Calculated properties

compound & symmetry & measured & theory & volume [Å3/atom] \\
\hline
Cs$_2$GeCl$_4$Br$_2$ & No. 139 & - & PBEsol & 31 \\
HfPt$_2$Cu intermetallic & No. 59 & - & MACE-MPA-0 (machine-learned potential) & 16 \\
ordered Ti$_{0.5}$Zr$_{0.5}$S$_2$ & No. 15 & - & MACE-MPA-0+D3(BJ) (machine-learned potential) & 21 \\
PdNiCu & I4mm & - & EAM (force field) & 13 \\
In$_2$Ga$_6$As$_3$PSb$_4$ & No. 42 & - & PET-OMat-S (machine-learned potential) & 28 \\
V12Co3Pd & Fm-3 & - & PBEsol & 12 \\
LaPtAl intermetallic & No. 62 & - & PET-OMAD-S (machine-learned potential) & 21 \\
Sn$_3$Te$_2$S$_2$ & No. 12 & - & PBEsol & 28 \\
US2Cl2 & R-3m & - & MACE-MPA-0+D3(BJ) (machine-learned potential) & 29 \\
HfZn3Al2Ga & C2/m & - & r²SCAN+SOC & 18 \\
yttrium molybdenum copper oxide (YMo$_4$Cu$_3$O$_{12}$) & No. 204 & - & r2SCAN & 11 \\
KAsF$_6$ & No. 166 & volume 14.11 Å³/atom (diffraction) & WC & 15 \\